Simulation summary

Compound	Symmetry	System	Functional	Remark	Result	expt.
PrMg2PdSb	I4/mmm	-	r2SCAN	4f moments left out	magnetic moment 0.00 μB per atom	-
AlMnO₆Sb₂	No. 1	-	r2SCAN	-	formation energy -2.03 eV per atom	-
Mn2O3	Pbcn	transition: Néel	r2SCAN+U fit to orders, Monte Carlo	-	Néel temperature by the fit to orders 106 K	Mn2O3 (α, bixbyite, Ia-3): Néel temperature = 79 K
Ca2Fe2O5	C2/c	-	r2SCAN+U	-	magnetic moment 0.00 μB per atom	-
lithium manganese oxide (Li₄Mn₃O₈)	No. 22	element: Li	the filling of voids (a learned potential's choice of filling)	-	Li atoms taken up per formula unit 1	-
lanthanum cobalt phosphide (LaCo₅P₃)	No. 63	-	r2SCAN	-	magnetic moment 0.36 μB per atom	-
NaAuTe	R-3c	-	r2SCAN+rVV10	-	magnetic moment 0.00 μB per atom	-
titanium tantalum iridium boride (TiTaIr₆B)	No. 129	-	r2SCAN	-	volume 13.9 Å³ per atom	-
strontium aluminum telluride (SrAl₄Te₇)	No. 31	-	DD-r2SCANH with spin-orbit coupling	-	computed band gap 2.67 eV	-
AuBrCs₂O₂	No. 63	-	r2SCAN+rVV10	-	volume 26.1 Å³ per atom	-
zirconium palladium germanide (ZrPdGe)	No. 189	-	r2SCAN	-	volume 17.2 Å³ per atom	-
intermetallic LaZn₃	No. 63	-	PBE	-	magnetic moment 0.00 μB per atom	-
gadolinium antimonide (GdSb₂)	No. 64	-	r2SCAN+rVV10	-	largest atomic moment 7.09 μB; magnetisation 0.00 T; size of the spin polarisation at Fermi level 0.0 %; lead of parallel spins over the best other order -11 meV per magnetic atom	-
lanthanum europium niobium oxide (LaEu₂NbO₆)	No. 14	-	r2SCAN	-	bulk modulus 136 GPa	-
SiBN2	P21/c	-	r2SCAN	-	magnetic moment 0.00 μB per atom	-
orthorhombic FeLuO₃	No. 62	gap: HSE06, wavelength: 589, thickness: 500	an independent-particle absorption spectrum (r2SCAN+U, shifted to HSE06's gap)	-	computed height of the onset of absorption above the band gap 0.02 eV; spread of the onset of absorption between polarisations 0.14 eV; absorption coefficient at 589 nm 0.00 per μm; limiting solar efficiency of a film 500 nm thick 0.5 %; refractive index at 589 nm 2.28; birefringence at 589 nm 0.062	-
AsCsIr₂Sb	No. 129	-	r2SCAN	-	magnetic moment 0.00 μB per atom	-
nickel iron sulfide (NiFeS₄)	No. 14	-	PBE	-	formation energy -0.37 eV per atom	-
lithium barium vanadium oxide (LiBaVO₄)	No. 12	-	r2SCAN	-	magnetic moment 0.00 μB per atom	-
intermetallic EuIn₂	No. 164	-	PBE	-	density 7.41 g/cm³; energy above competing phases 30 meV/atom; cohesive energy 2.66 eV/atom; states at Fermi level 0.63 per eV per atom	-
intermetallic TiCuAl	No. 63	-	PBE	-	volume 14.7 Å³ per atom	-
CrFeH₂O₄	No. 14	-	r2SCAN+rVV10	-	magnetic moment 0.00 μB per atom	-
BiCl₂CuS	No. 63	gap: HSE06, wavelength: 1550, thickness: 500	HSE06, changed by as much as spin-orbit coupling changes PBE's	-	computed band gap with spin-orbit coupling 1.43 eV	band gap = 1.44 eV (polycrystal, optical transmission)
cadmium nickel fluoride (Cd₂Ni₃F₁₂)	No. 148	-	r2SCAN+U	the magnetic order is undecided	magnetic moment 0.24 μB per atom	-
ordered InTe₀.₅S₀.₅	No. 160	-	r2SCAN+rVV10	-	magnetic moment 0.00 μB per atom	-
barium platinum oxide (BaPtO₃)	No. 194	-	vdW-DF3-opt2	the crystal is unstable	energy to give off O2 2.00 eV per molecule	-
copper chromium fluoride (CuCrF₅)	No. 15	-	r2SCAN	-	density 4.15 g/cm³; cohesive energy 4.22 eV/atom	-
potassium copper antimonide (K₂CuSb)	No. 63	temperature: 300, doping: 18	r2SCAN with spin-orbit coupling	-	conductivity mass with 10¹⁸ electrons per cm³ at 300 K 0.45 mₑ; peak power factor with electrons at 300 K for 10 fs 3.6 μW/(cm K²); peak power factor with electrons at 300 K for 10 fs along the best axis 7.3 μW/(cm K²); conductivity mass with 10¹⁸ holes per cm³ at 300 K 1.96 mₑ; peak power factor with holes at 300 K for 10 fs 9.3 μW/(cm K²); peak power factor with holes at 300 K for 10 fs along the best axis 15.3 μW/(cm K²)	-
RbKSiF6	P63mc	-	r2SCAN	-	computed least direct gap 8.48 eV	-
francium strontium bismuth arsenide (Fr₂Sr₂BiAs)	No. 99	-	r2SCAN+rVV10	-	magnetic moment 0.00 μB per atom	-
intermetallic K₂CdSn	No. 194	-	r2SCAN	-	shear modulus 12 GPa; Young's modulus 28 GPa	-
vacancy-ordered double perovskite Br₆K₂Pt	No. 225	-	PBE	-	formation energy -1.00 eV per atom	formation enthalpy = -1021.3 kJ/mol, or -1.1761 eV/atom (298 K)